DFT results

## TlInAs4P10 (Pnma, orthorhombic)
r2SCAN meta-GGA results
volume per atom: 23.9 Å³ per atom

## LaRh6GaGe3 (P-6m2, hexagonal)
r2SCAN meta-GGA results
volume per atom: 15.8 Å³ per atom

## LaMgNi4 (F-43m, cubic)
r2SCAN meta-GGA results
formation enthalpy: -0.24 eV per atom

## SnSe (dopant: Ag, doping density: 10^18.9/cm³, growth: 475 °C at anion share 1)
VASP (PBEsol with hybrid band edges) results
log10 p (cm^-3): 19.10
EA − EV: 0.00916 eV
common logarithm of the compensating charge per cubic centimetre: 15.99
supersaturation of the dopant: -0.0407 eV

## Bi-doped Si (5×10¹⁶ cm⁻³) under a strain of −0.08%
VASP (r2SCAN) results
binding energy Eb: 53.1 meV
RMS radius: 2.20 nm
T_freeze-out: 137 K

## boron monoselenide (R-3m, rhombohedral)
r2SCAN+rVV10 results
net magnetization: 0.00 μB/atom

## WSeBr (R3m)
r2SCAN+rVV10 results
crystal density: 8.82 g/cc
ΔE vs. competing phases: 153 meV per atom
cohesive energy (E_coh): 4.62 eV per atom

## Zn(fluoropyrazine)2SiF6 at −1.5% strain
VASP (PBE-D3) results
limiting pore aperture: 3.10 Å
energy released on binding CO2: 51.4 kJ mol⁻¹
energy released on binding C2H2: 57.6 kJ mol⁻¹
magnitude of the Xe adsorption energy: 31.9 kJ mol⁻¹

## BN: monolayer hexagonal BN with 3 Si added, structure 709ed7
Our DFT code (PBEsol) results
total energy change from the initial state: -5.96 eV

## LiAgO2 (C2/m, monoclinic)
r2SCAN meta-GGA results
ε∞ (r2SCAN): 7.31

## cesium scandium molybdate (P-3m1, trigonal)
r2SCAN meta-GGA results
formation enthalpy: -2.59 eV per atom

## bismuth cobaltite (Pnma, orthorhombic), NSP calculation
r2SCAN+U results
volume per atom: 10.9 Å³ per atom

## Sr2Rh3Ge (R-3m)
r2SCAN meta-GGA results
volume per atom: 19.0 Å³ per atom

## AgZn2InS4 (I-4, tetragonal)
r2SCAN+rVV10 results
crystal density: 4.63 g/cc
ΔE vs. competing phases: 11 meV per atom
cohesive energy (E_coh): 3.44 eV per atom

## AuBe (Pm-3m, cubic)
r2SCAN meta-GGA results
formation enthalpy: -0.10 eV per atom

## Sc3Cu4Ge4 (Immm), (121) surface
r2SCAN meta-GGA results
remark: on (121), with the saddle 0.02 eV below the gas
r2SCAN E_act for surface dissociation of NH3 (gas-phase initial state): 0.00 eV

## lithium cobalt oxide (Fd-3m, cubic)
r2SCAN meta-GGA results
compression modulus: 175 GPa
experiment: LiCoO2 (layered rhombohedral (O3), R-3m): bulk modulus = 141 GPa (powder, 300 K, high-pressure synchrotron XRD)

## Rb2BaHgF6 (P21, monoclinic)
r2SCAN meta-GGA results
calculated E_gap: 3.80 eV

## zincite (zinc oxide), (21-30) surface plane
r2SCAN+rVV10 results
surface formation energy: 1.36 J/m^2

## thortveitite-type indium germanate (C2/m, monoclinic)
r2SCAN+rVV10 results
volume per atom: 12.9 Å³ per atom
experiment: volume = 12.54 Å³/atom (diffraction)

## GaSe grown at 650 °C with anion share 1, incorporating 50% InSe and 10^17.55 phosphorus atoms per cm³
Our DFT code (r2SCAN) results
remark: in holes, at the solubility limit
log₁₀(doping limit/cm⁻³): 16.74

## Al2O3: α-Al2O3 with 1 Hf, 2 O and 1 H added, and 1 Al removed, in charge state +2, structure 185eae
r2SCAN meta-GGA results
total energy change from the initial state: -1.22 eV

## WRe47 (P-62m, hexagonal)
r2SCAN meta-GGA results
volume per atom: 14.7 Å³ per atom

## KSbO3 (R-3), (0001) surface
HSE06, with the vacuum from r2SCAN+rVV10 results
HSE06 ionization potential: 4.91 eV
HSE06 electron affinity of the most stable surface: 0.00 eV